Cs2 O8 P2 U1 (P$\bar{3}$m1)
functional: r2SCAN+U
magnetisation: 0.088 T

C$_{12}$H$_{12}$I$_2$N$_2$Zn (C2/c)
functional: r2SCAN+rVV10
volume: 12 Å³/atom

A-type Lu$_2$O$_3$
functional: HSE06 hybrid DFT
theoretical least direct gap: 5.53 eV
theoretical band gap with spin-orbit coupling: 5.46 eV
measured: Lu2O3 (Ia-3): band gap = 5.5 eV (optical edge); Lu2O3 (cubic, Ia-3): band gap = 5.8 eV

Br5 Pu1 Sc1 (P2$_1$/m)
functional: r2SCAN+rVV10
magnetisation: 0.35 T

Ba2 Pt1 Si1 (P2$_1$/m)
functional: r2SCAN meta-GGA
plasma frequency: 1.85 eV
rms Fermi velocity: 3.00 ×10⁵ m/s
resistivity times mean free path: 46.6 ×10⁻¹⁶ Ω m²
lowest plasma frequency: 1.06 eV
highest plasma frequency: 2.68 eV
resistivity times mean free path along best axis: 23.9 ×10⁻¹⁶ Ω m²

SbI3Br2Cl6 (P-1)
functional: r2SCAN + SOC
valence spin splitting: 0.00 meV
valence spin splitting coefficient α: 0.00 eV Å
conduction spin splitting: 0.00 meV
conduction spin splitting coefficient α: 0.00 eV Å

Cl1 Co1 O6 Se2 Sm1 (P$\bar{1}$)
functional: r2SCAN+U shifted to the HSE06 gap
refractive index at long wavelengths: 1.87
electronic permittivity: 3.50
refractive index at 589 nm: 1.90
birefringence at long wavelengths: 0.051
birefringence at 589 nm: 0.055
Abbe number: 39

P1 Sb3 Zr5 (P6$_3$/mcm)
functional: r2SCAN meta-GGA
nearest neighbours (Zr–P): 2.61 Å
nearest neighbours (Zr–Sb): 2.98 Å
nearest neighbours (Zr–Zr): 3.01 Å